r2SCAN meta-GGA predicts that CaScAs (P4/nmm) has a volume of 23.4 Å3/atom. GGA-PBEsol predicts that ordered In0.25Ga0.5Al0.25As (C2/m) has a volume of 19.7 Å3/atom. GGA-PBEsol predicts that ScAuO2 (P63/mmc) ((0001) in-plane biaxial strain of +1%) has a relative change in the (0001) interplanar spacing of -0.611 %. PET-OMat-S (machine-learned potential) gives MoCo2 (Immm) (+1% biaxial strain in the (001) plane) a ΔE vs. the undeformed cell of 3.218 meV/atom and a mean in-plane stress σ∥ (positive = tensile) of 4.120 GPa. r2SCAN meta-GGA predicts that Sc2ZrIn (P4/mmm) has an average DOS within approximately ±0.4 eV of the Fermi level of 0.885 states/eV per atom. HISS predicts that CaPd2Pb (Immm) has an average DOS within approximately ±0.4 eV of the Fermi level of 0.372 states/eV per atom. r2SCAN meta-GGA predicts that Sr2AlVO6 (Fm-3m) has a lowest zone-center optical phonon frequency (negative if imaginary) of 133.2 cm-1. vdW-DF3-opt2 predicts that TiNb2Ta2N5 (P3m1) has an average DOS within approximately ±0.2 eV of the Fermi level of 0.297 states/eV per atom. PET-MAD-S 1.6 (machine-learned potential) gives KNa4I5 (R-3m) a lowest zone-center optical phonon frequency (negative if imaginary) of 30.37 cm-1. MACE-MPA-0 (machine-learned potential) gives Ag3VS3Se (R3m) a formation energy per atom of -0.38 eV atom⁻¹. TM predicts that D03 Fe3Ga (Fm-3m) (applied [001]–[110] shear of +4.5%) has an average DOS within approximately ±0.2 eV of the Fermi level of 0.963 states/eV per atom, an average electron speed at the Fermi level of 2.678 10⁵ m/s, a spin polarisation of the electronic states near the Fermi level of -50.72 % and a maximum spin magnetic moment on a single atom of 2.403 μB. Experiment gives unstrained Fe3Ga (Fm-3m) an ordered moment of 1.7 μB (for Fe). PET-OMAD-S (machine-learned potential) gives Sc4S2TeSeH4 (C2/m) a lowest zone-center optical phonon frequency (negative if imaginary) of 61.51 cm-1.